Simulation summary

F5Li3OV (P1, no. 1) by DD-RSH-CAM => calculated HOMO-LUMO energy gap ΔEHL 9.409 eV, largest single-site spin moment (m_max) 0.879 μ_B
Co3Pt5 (P4/mmm, no. 123) by r²SCAN+rVV10 => electronic DOS in a window of about ±0.4 eV centered on the Fermi energy 0.777 states/eV per atom, spin polarization P close to the Fermi level -53.63 %, largest single-site spin moment (m_max) 2.242 μ_B
Cd8Se5Te3 (P3m1), neutral Se vacancy (site 3 of 5), 48-atom cell by HSE => average outward breathing displacement of the defect's nearest neighbours -0.277 Å, largest displacement magnitude among host-lattice atoms 0.722 Å
Co3Ge2 (R-3m, no. 166), (10-11) face, film thickness 12.5 Å by r²SCAN (remark: doubtful) => work function 4.66 eV
ordered In0.5Ga0.5N (Cc, no. 9) by HSE => calculated largest energy gap near the Fermi level 1.608 eV, calculated HOMO-LUMO energy gap ΔEHL 1.608 eV [expt.: In0.5Ga0.5N (alloy, wurtzite, P63mc): band gap 1.75 eV (film, 295 K, optical absorption)]
ordered W0.125Mo0.875 (R-3m, no. 166), neutral point defect v_W, supercell of 32 atoms, under molybdenum-rich conditions by GGA-PBEsol => formation enthalpy 2.99 eV
As5In5SbZn (C2, no. 5), two dopants in close proximity by r²SCAN (remark: doubtful: the reference from which the result counts may be unsound) => binding energy Eb of the defect pair (negative for attraction) 0.005 eV
L12 AuCu3 (Pm-3m), Sc substituting for Au, 1 in 8 by SG4 => electronic DOS in a window of about ±0.4 eV centered on the Fermi energy 0.314 states/eV per atom
FeCo4Pt (P6/mmm), (10-10) surface, 10.4 Å film by GGA-PBEsol => E_surf 2.58 J m⁻²
ordered Hf3Zr0.5Ti0.5N (Fm-3m, no. 225) by GGA-PBEsol => electronic DOS in a window of about ±0.4 eV centered on the Fermi energy 0.876 states/eV per atom, arithmetic mean of the Voigt and Reuss shear moduli 88.57 GPa, Hill Young's modulus EH 223.7 GPa, highest Γ-point phonon frequency of the simulation cell 549.8 cm⁻¹, alloy formation enthalpy from the Pm-3m parent compounds Hf3ZrN and Hf3TiN 7.872 meV atom⁻¹, Hill-averaged Poisson ratio 0.263
ordered Hf0.4Zr0.6C (C2/m, no. 12) by HSE => calculated bandgap 0.00 eV
GaIr2SiY (P4/nmm, no. 129), (100) face, film thickness 10.2 Å by HSE (remark: doubtful: it includes the strain energy of another functional's geometry) => E_surf 1.81 J m⁻²
Al3Cu2Sr (Cmcm, no. 63), point defect Si_Al (7-fold site), sublattice concentration 1/12 by r²SCAN => ΔE_sub 0.20 eV
Cd7S6Se (R3m), Zn substituting for Cd (site 1 of 7), 1 in 21 by HSE => calculated largest energy gap near the Fermi level 1.739 eV, calculated HOMO-LUMO energy gap ΔEHL 1.739 eV
ScTe (P4/nmm, no. 129), neutral point defect Te_Sc, calculated in a cell of 32 atoms by HSE => electronic DOS in a window of about ±0.4 eV centered on the Fermi energy 0.483 states/eV per atom
Pd2Ge (I4/mmm) by DFT-LDA => electronic DOS in a window of about ±0.4 eV centered on the Fermi energy 0.365 states/eV per atom
Ag4Ti (I4/m, no. 87), (100) face, film thickness 16.1 Å by r²SCAN => average nearest-neighbor distance ⟨dNN⟩ 2.821 Å, distance between the top and bottom atomic planes of the slab 15.45 Å, shortest interatomic contact 2.789 Å
Ba2ScPd4Sb3 (C222), Rb substituting for Ba, 1 in 6 by r²SCAN => electronic DOS in a window of about ±0.4 eV centered on the Fermi energy 0.534 states/eV per atom
Al2Pt4ScY (P-6m2, no. 187), neutral point defect v_Pt (next to 3 Al, 4 Pt, 3 Sc and 1 Y), calculated in a cell of 32 atoms by r²SCAN => electronic DOS in a window of about ±0.4 eV centered on the Fermi energy 0.498 states/eV per atom
AgMo6 (Fmmm, no. 69), (010) face, film thickness 11.0 Å by GGA-PBEsol => E_surf 2.70 J m⁻²
D019 Fe3Ga, point defect Ag_Ga, sublattice concentration 1/6 by HSE => electronic DOS in a window of about ±0.4 eV centered on the Fermi energy 0.387 states/eV per atom, spin polarization P close to the Fermi level -46.22 %, total magnetic moment per cell 49.58 μ_B, largest single-site spin moment (m_max) 2.977 μ_B
chalcopyrite AgAlSe2, point defect Ta_Al, sublattice concentration 1/8 by r²SCAN+D3(BJ)-ATM => total magnetic moment per cell 2 μ_B, largest single-site spin moment (m_max) 1.170 μ_B
chalcopyrite AgAlTe2, point defect Ni_Ag, sublattice concentration 1/8 by MACE-MPA-0 (machine-learned potential) => ΔE_sub 0.77 eV
Pd2Si2Zr (Cmc2_1, no. 36), (010) face, film thickness 22.4 Å by HSE12s (remark: doubtful: it includes the strain energy of another functional's geometry) => E_surf 1.96 J m⁻²
BaAuAs (Cmcm) by GGA-PBEsol => cell volume per atom 26.8 Å³/atom
AuI4K (P2_1/c, no. 14), (001) face, film thickness 6.8 Å by HISS => calculated bandgap 1.76 eV
Ag2Al2Ba (I4/mmm, no. 139), (100) face, film thickness 4.4 Å by GGA-PBEsol => E_surf 0.88 J m⁻²
Hf2S4Se2Zr (P3m1, no. 156), point defect I_Se (next to 3 Hf), sublattice concentration 1/8 by vdW-DF-cx (remark: doubtful) => total magnetic moment per cell 0.005 μ_B, largest single-site spin moment (m_max) 0.001 μ_B
Al3AuLa3Si2 (P-62m, no. 189), (10-10) face, film thickness 6.2 Å by mBEEF => calculated bandgap 0.00 eV
TeAs2 (P-3m1), neutral Te vacancy (6-fold site), 63-atom cell by HSE06+D3(BJ) => calculated HOMO-LUMO energy gap ΔEHL 0.000 eV
CoNi3TaZr (R3m, no. 160) by PET-OMat-S (machine-learned potential) => ΔEf -0.29 eV atom⁻¹
SrPd2Bi2 (P-1), Ge substituting for Bi (5-fold site), 1 in 12 by GGA-PBEsol => ΔE_sub -0.32 eV